Computed values

B2 RuAl (Pm-3m); r2SCAN+DMFT at 600 K with a fixed double counting, paramagnetic; charge gap of the paramagnetic DMFT solution: 0.0 eV; mass enhancement m*/m from DFT+DMFT: 1.20; DMFT local moment μ_loc (instantaneous): 1.361 μ_B; long-time local moment from DMFT: 0.10 μ_B [experimental value: band gap 0 eV (metallic, no gap)]
Ta3O7F (Cmmm); DFT-r2SCAN; formation energy: -3.16 eV atom⁻¹
MgBeSi2P4 (I-4), (102) surface; DFT-r2SCAN; γ_surf: 0.98 J/m^2
stannite-type CuZn2GaSe4; AFQMC on cohesion (against r2SCAN); cohesive energy correction ΔE_coh from AFQMC: 0.05 eV atom⁻¹
mullite-type Bi2Fe2Al2O9; r2SCAN+U; formation energy: -2.15 eV atom⁻¹
ilmenite-type NiMnO3; r2SCAN+U; calculated band gap Eg: 2.22 eV [experimental value: NiMnO3 (rhombohedral, R-3): band gap 2.2 eV (nanostructure, UV-visible absorption)]
Hf2Pt3Cu (P4mm); DFT-r2SCAN; mean atomic volume: 16.6 A^3/atom
MnPd4 (I4/m); DFT-r2SCAN; magnetization μ_0M (r2SCAN): 0.00 T
CaMg2As2 (P-3m1); DFT-HSE06; calculated min. direct gap: 2.42 eV; calculated SOC-corrected band gap: 1.84 eV
CuMg3O4 (Pm-3m); DFT-r2SCAN (remark: the magnetic order is undecided); magnetic moment per atom: 0.00 μB/atom
G-phase Cr6Ni16Si7; DFT-r2SCAN; bulk elastic modulus: 187 GPa
Sc6Bi5Te (C2/m); DFT-r2SCAN; mean atomic volume: 26.9 A^3/atom
Fe5Co6Si (Immm); DFT-r2SCAN; mean atomic volume: 11.3 A^3/atom
Ho3Fe2Ge4 (C2/m), (001) surface; DFT-r2SCAN; γ_surf: 1.25 J/m^2
BaNb4O6 (P4/mmm); PBEsol+DMFT at 600 K with a fixed double counting; relative DMFT spectral weight of the magnetic ions at the poorer gap edge (taken as 0 for no gap or a gap set by a wide band): 0.00 %
FeCoSi (Pnma); DFT-PBEsol; mean atomic volume: 10.3 A^3/atom